Calculated properties

DFT (r2SCAN) gives alpha-TiPd (under uniaxial strain of -2.4% in the [100] direction) a volume per atom of 15 Å³ per atom. Experimentally, unstrained TiPd (Pm-3m) has a volume of 16.08 Å³/atom (diffraction). DFT-PBEsol gives MgSc2SnN4 (Pmm2) a volume per atom of 13 Å³ per atom. DFT (LDA) predicts that Mg4CuGa (I422) has a volume per atom of 18 Å³ per atom. HSE06+D3(BJ) predicts that C3H20N4O10 (Fmm2) (at 2 GPa) has a volume per atom of 7 Å³ per atom. In experiments on C3H20N4O10 (Fmm2) at ambient pressure, the volume is 8.10 Å³/atom (diffraction). DFT-PBEsol gives MgCo6GaC2 (Fm-3m) a volume per atom of 10 Å³ per atom. rev-vdW-DF2 predicts that W3MoS8 (Imm2) ((010) biaxial strain, ε = -1%) has a volume per atom of 18 Å³ per atom. optB88-vdW gives CoAg3 (Pm-3m) a volume per atom of 16 Å³ per atom. PET-OMat-S (machine-learned potential) gives WO2 (Fm-3m) a volume per atom of 11 Å³ per atom. When WO2 (P21/c) is measured, the volume is 11.09 Å³/atom (diffraction). hybrid DFT (HSE06) predicts that MgHg3S4 (P-43m) has a volume per atom of 25 Å³ per atom. PET-OMat-S (machine-learned potential) gives Pd6PtGe4 (P3m1) a volume per atom of 17 Å³ per atom. DFT-PBEsol predicts that Sr3Al2O6 (I4/mmm) ((100) biaxial strain, ε = +1.2%) has a volume per atom of 13 Å³ per atom. DFT-PBEsol gives MnAu9Cu2 (P4/mmm) a volume per atom of 16 Å³ per atom. Stillinger-Weber (force field) predicts that CdHgZn2S4 (I-42m) (+1% uniaxial strain along [001]) has a volume per atom of 22 Å³ per atom. AM05 predicts that SrCa2Sn4 (Immm) has a volume per atom of 31 Å³ per atom. WC gives YCo (Cmcm) (-3% uniaxial strain along [100]) a volume per atom of 19 Å³ per atom. DFT (r2SCAN) gives MoIrSi (P-62m) a volume per atom of 14 Å³ per atom.